Computed values

compound  symmetry  case  theory  remark  result  experiment
WMoO6  P4/mmm  (001) in-plane biaxial strain of +0.5%  GGA-PBEsol  -  energy relative to the unstrained cell 1.470 meV/atom; mean in-plane stress, positive in tension 3.294 GPa  -
Ni2GeSi  Pmm2  +2.4% uniaxial strain along [001]  GGA-PBE  -  density of states within about 0.2 eV of the Fermi level 0.316 states/eV per atom; mean Fermi velocity 5.965 10⁵ m/s  -
TaSe2  -  2D form, strained -2% along both in-plane axes  GGA-PBEsol  -  density of states within about 0.2 eV of the Fermi level 0.821 states/eV per atom; energy relative to the unstrained cell 13.07 meV/atom; mean in-plane stress, positive in tension -3.020 N/m  -
Zn2Mg2S3Se  P3m1  (10-10) in-plane biaxial strain of +2.4%  BLYP+D3  -  mean electron effective mass 0.19 m_e  -
NaLi2CuMoSe4  P-42m  -  rVV10  not the ground state  net magnetic moment 0.22 μB/atom  -
HfZrSeS3O2  -  sheet, -2% biaxial strain in its plane  GGA-PBEsol  -  hole mass (harmonic mean over directions) 0.300 m_e; energy relative to the unstrained cell 7.482 meV/atom; mean in-plane stress, positive in tension -2.910 N/m  -
Ni2CoMn  Pmmm  uniaxial strain ∥ [100]: +0.5%  MEAM (force field)  -  energy relative to the unstrained cell 0.179 meV/atom; uniaxial stress, positive in tension 1.008 GPa  -
Al2CuPt  P3m1  -  SCAN  -  density of states within about 0.2 eV of the Fermi level 0.361 states/eV per atom; mean Fermi velocity 7.276 10⁵ m/s  -
Al4SeS3  P-3m1  P-3m1 chemical order, 0% hetero-pairs  PBE+D3(BJ)  -  density 2.646 g/cm³; mean distance to the nearest neighbour 2.346 Å; lattice constant a 3.592 Å; lattice constant c 31.80 Å  -
Mn4Na4PAs3  Pmm2  spin-paired calculation  r²SCAN  doubtful: it includes the strain energy of another functional's geometry  energy relative to the ferromagnetic start 563.6 meV per Mn atom  -
NbTe2  -  2D form  GGA-PBEsol  -  density of states within about 0.2 eV of the Fermi level 0.732 states/eV per atom; mean in-plane Young's modulus of the sheet 60.77 N/m  -
BiNa2SbO6  R3  -  HSE06@PBE  -  computed smallest direct gap 2.995 eV  -
Ba3C  P63/mcm  -  optB88-vdW  doubtful: it includes the strain energy of another functional's geometry  formation energy 0.24 eV/atom  -
Pt  Fm-3m  -  GGA-PBE  -  density of states within about 0.2 eV of the Fermi level 1.901 states/eV per atom; mean Fermi velocity 4.074 10⁵ m/s; shear modulus (Hill average) 54.67 GPa; Young's modulus (Hill average) 152.9 GPa; elastic constant C11 308.0 GPa; elastic constant C12 221.1 GPa  shear modulus 64 GPa (approximate, depends on sample preparation), Young's modulus 170 GPa (fcc), C11 346.7 GPa (fcc, 298 K), C12 254 GPa (fcc)
FeAlF5  Immm  +2.25% uniaxial strain along [010]  vdW-DF2  -  volume 12.9 Å³/atom  unstrained FeAlF5 (Immm): volume 11.71 Å³/atom (diffraction)
Zn3AuMn4  P4/mmm  uniaxial strain ∥ [100]: -1%  GGA-PBE  -  volume 14.5 Å³/atom  -
In2ZnSe2Te2  C2  -  HSE06@PBE  -  computed smallest direct gap 1.303 eV  -
GeSi5  P3m1  (0001) in-plane biaxial strain of +1.5%  optB88-vdW  without LO-TO splitting  highest zone-center phonon frequency 487 cm-1  -
GaS  -  2D form  LDA  -  lowest optical phonon at the zone centre (negative if imaginary) 69.45 cm⁻¹  -
NiPtCoMn  Pmmm  -  GGA-PBEsol  -  density of states within about 0.2 eV of the Fermi level 1.297 states/eV per atom; mean Fermi velocity 2.395 10⁵ m/s; spin polarisation near the Fermi level -2.89 %; largest spin moment on one atom 3.145 μB  -
ZnFeNiO4  Imma  -0.5% biaxial strain in the (100) plane  CHGNet 0.3.0 (machine-learned potential)  -  energy relative to the unstrained cell 0.261 meV/atom; mean in-plane stress, positive in tension -0.803 GPa  -
Ag2Ni  I4/mmm  -  EAM (force field)  -  elastic constant C44 57.51 GPa; Poisson's ratio (Hill average) 0.348; longitudinal speed of sound in a polycrystal 4.112 km/s; transverse speed of sound in a polycrystal 1.986 km/s; elastic Debye temperature 266.8 K  -
Cu5Ag2Co  P3m1  -  EAM (force field)  -  elastic constant C44 25.81 GPa  -
Hg2Mg2S3Se  P3m1  -  PW91  -  volume 25.9 Å³/atom  -